{"compound": "TlPb", "space_group": "R-3m, rhombohedral", "system": "(11-20) slab, thickness t = 6.9 Å", "method": "AM05", "vacuum work function [eV]": 3.5}
{"compound": "SnGe", "space_group": "R-3m", "system": "(0001) surface, 21.5 Å film, hydrogen-capped", "method": "PBE", "vacuum work function [eV]": 4.6}
{"compound": "LaMn2Si2", "space_group": "I4/mmm, tetragonal", "system": "(101) slab, thickness t = 3.7 Å", "method": "r²SCAN", "vacuum work function [eV]": 4.7}
{"compound": "CoAl2", "system": "(001)-oriented film, approx. thickness 8 Å, Ti instead of the outermost Al", "method": "r²SCAN", "vacuum work function [eV]": 3.9}
{"compound": "ordered W0.5Mo0.5Te2", "space_group": "Pm, monoclinic", "system": "2D sheet, 2-layer", "method": "PBE+D3(BJ)", "vacuum work function [eV]": 4.4}
{"compound": "ScVAl2", "space_group": "Pmmm", "system": "(110) surface, 9.1 Å film", "method": "PBEsol", "vacuum work function [eV]": 3.9}
{"compound": "ordered VCl1.5Br1.5", "system": "S substituting for Cl (S_Cl) in a sheet, 8.33% S doping", "method": "PBE", "remark": "doubtful", "vacuum work function [eV]": 5.8}
{"compound": "Hf3Ge2", "space_group": "P4/mbm, tetragonal", "system": "(100) slab, thickness t = 10.7 Å", "method": "MS2", "vacuum work function [eV]": 3.9}
{"compound": "ordered Zr0.5Ti0.5Si2", "space_group": "F222, orthorhombic", "system": "(110) slab, thickness t = 4.3 Å", "method": "PBE", "vacuum work function [eV]": 3.6}
{"compound": "LiPd2Cu", "space_group": "Fm-3m, cubic", "system": "(110) slab, thickness t = 4.2 Å", "method": "PBE", "vacuum work function [eV]": 4.4}
{"compound": "PtNiSi2", "space_group": "Pmn21, orthorhombic", "system": "(010) slab, thickness t = 10.8 Å", "method": "PBE", "vacuum work function [eV]": 4.9}
{"compound": "ordered NiGe0.5Si0.5", "space_group": "Pmc21, orthorhombic", "system": "(010) slab, thickness t = 11.5 Å", "method": "r²SCAN+rVV10", "vacuum work function [eV]": 4.5}
{"compound": "C", "system": "2D sheet", "method": "HSE06", "remark": "doubtful", "vacuum work function [eV]": 4.3}
{"compound": "Au", "space_group": "Im-3m", "system": "(110) surface, 11.5 Å film", "method": "r²SCAN", "vacuum work function [eV]": 5.1, "measured": "Au (fcc, (110) 1x2 reconstructed, Fm-3m): work function 5.28 eV ((110) face, UPS secondary electron cut-off)"}
{"compound": "LaMnFeGe2", "space_group": "I-4m2", "system": "(100) surface, 6.2 Å film", "method": "PBE", "vacuum work function [eV]": 3.7}
{"compound": "AuAlGa", "space_group": "F-43m, cubic", "system": "(110) slab, thickness t = 10.6 Å", "method": "PBEsol+D3(BJ)", "vacuum work function [eV]": 4.6}
{"compound": "tetragonal LaC2", "system": "(001) slab, thickness t = 6.5 Å", "method": "r²SCAN", "remark": "doubtful", "vacuum work function [eV]": 3.8}
{"compound": "tetragonal CuZr2", "system": "(110) slab, thickness t = 4.5 Å", "method": "PBEsol", "vacuum work function [eV]": 4.0}
{"compound": "ordered Sb2Se1.5Te1.5", "space_group": "C2/m, monoclinic", "system": "(010) slab, thickness t = 6.2 Å", "method": "revPBE", "vacuum work function [eV]": 4.8}
{"compound": "CoFe", "system": "(010)-oriented film, approximately 8 Å thick, {110} in cubic notation, with ruthenium replacing the outermost iron", "method": "optB86b-vdW", "vacuum work function [eV]": 5.3}
{"compound": "WAs", "space_group": "I41md", "system": "(110) surface, 7.1 Å film", "method": "PBEsol", "vacuum work function [eV]": 4.6}
{"compound": "Ba2SrSi6", "space_group": "P-3m1, trigonal", "system": "(11-20) slab, thickness t = 4.0 Å", "method": "PBEsol", "vacuum work function [eV]": 3.6}
{"compound": "PtNiCu2", "space_group": "Pmm2, orthorhombic", "system": "(110) slab, thickness t = 4.2 Å", "method": "PBE", "vacuum work function [eV]": 5.3}
{"compound": "CoNiGeSi", "space_group": "Pmc21", "system": "(010) surface, 5.9 Å film", "method": "PBE", "vacuum work function [eV]": 4.3}
{"compound": "Au3CuSn4", "space_group": "C2/m", "system": "(100) surface, 16.2 Å film", "method": "PW91", "vacuum work function [eV]": 4.2}
{"compound": "ScCuSi", "system": "(10-10)-oriented film, ca. 11 Å thick, in the ordered crystal's own setting", "method": "PBE", "vacuum work function [eV]": 2.8}
{"compound": "HfTaN2", "space_group": "P-6m2, hexagonal", "system": "(11-20) slab, thickness t = 4.5 Å", "method": "r²SCAN", "vacuum work function [eV]": 4.1}
{"compound": "TiW2", "space_group": "Fmmm, orthorhombic", "system": "(100) slab, thickness t = 9.5 Å", "method": "PBEsol", "vacuum work function [eV]": 4.1}
{"compound": "RuFe2Ni", "space_group": "P4/mmm, tetragonal", "system": "(110) slab, thickness t = 4.2 Å", "method": "PBEsol", "vacuum work function [eV]": 4.9}
{"compound": "Sc2In", "system": "(10-10) film, about 9 Å thick", "method": "PBEsol", "vacuum work function [eV]": 3.8}
{"compound": "BaMgGe", "system": "(100) film, about 12 Å thick", "method": "r²SCAN", "vacuum work function [eV]": 2.9}
{"compound": "hexagonal Ni3Sn", "system": "(0001) slab, thickness t = 4.2 Å", "method": "PBE", "vacuum work function [eV]": 4.5}